Computed values

TaNO in I41md, -1.5% biaxial strain in the (001) plane by DFT (r2SCAN) → theoretical band gap 2.1 eV [expt.: unstrained TaNO (P21/c): band gap 2.5 eV (approximate value)]
ScZrRh6 in P4/mmm by DFT (r2SCAN) → theoretical band gap 0.0 eV
Cd3Zn2Se2Te3 in R3m, +1.5% biaxial strain in the (0001) plane, other dimensions held by r²SCAN+D3(BJ) → theoretical band gap 0.8 eV
FrRb2TaO4 in I-42m, +2% (001) biaxial strain by DFT (r2SCAN) → theoretical band gap 3.9 eV
H2AsPZrO6 in P3m1 by HSE06+D3 → theoretical band gap 6.2 eV
SrLa2S2F4 in I4/mmm, +0.5% (001) biaxial strain by hybrid DFT (HSE06) → theoretical band gap 2.7 eV
Ba2Ag in Amm2 by DFT (LDA) → theoretical band gap 0.0 eV
Zr2NbN3 in Immm by LDA (VWN) → theoretical band gap 0.0 eV
Al5C3N in P63mc by hybrid DFT (HSE06) → theoretical band gap 1.6 eV [expt.: Al5C3N (alloy, P63/mmc): band gap 2.2 eV]
Zr4S3Se2Te3 in P3m1 by r²SCAN+rVV10 → theoretical band gap 0.0 eV
Ca2RuRhN2 in Pmmm by optB88-vdW → theoretical band gap 0.0 eV
GaBNP in Pmc21 by DFT-PBEsol → theoretical band gap 0.3 eV
Hf2OSe in R3m by AM05 → theoretical band gap 0.0 eV
FrRbAg2Te2 in P-3m1, at 1.5 GPa by hybrid DFT (HSE06) → theoretical band gap 1.3 eV
SrCaZrPbO6 in R3, uniaxial [1-100] strain of +0.8% by GW (G0W0 from PBEsol) → theoretical band gap 3.6 eV
ZnAl4As4S in R3m, +0.8% (0001) biaxial strain by HISS → theoretical band gap 2.5 eV
TiCu2 in Cmcm by PBEsol+DMFT → theoretical band gap 0.0 eV
LiTaF6 in C2/m, using the LiVF6 cell parameters by TASK → theoretical band gap 7.8 eV
NbPO5 in P4/nmm, -0.8% (100) biaxial strain by DD-RSH-CAM → theoretical band gap 6.8 eV
ZrTa5C6 in P-3m1 by optB88-vdW → theoretical band gap 0.0 eV
CdZn4Te5 in Imm2 by SG4 → theoretical band gap 1.1 eV
W2STe3 in P-3m1 by hybrid DFT (HSE06) → theoretical band gap 0.4 eV
ZnTe in F-43m, +2.4% uniaxial strain along [001], other dimensions held by hybrid DFT (HSE06) → theoretical band gap 2.1 eV [expt.: unstrained ZnTe (F-43m): band gap 2.26 eV (298 K)]
Si2CGe in Pmn21, uniaxial [010] strain of +1.2% by hybrid DFT (HSE06) → theoretical band gap 0.0 eV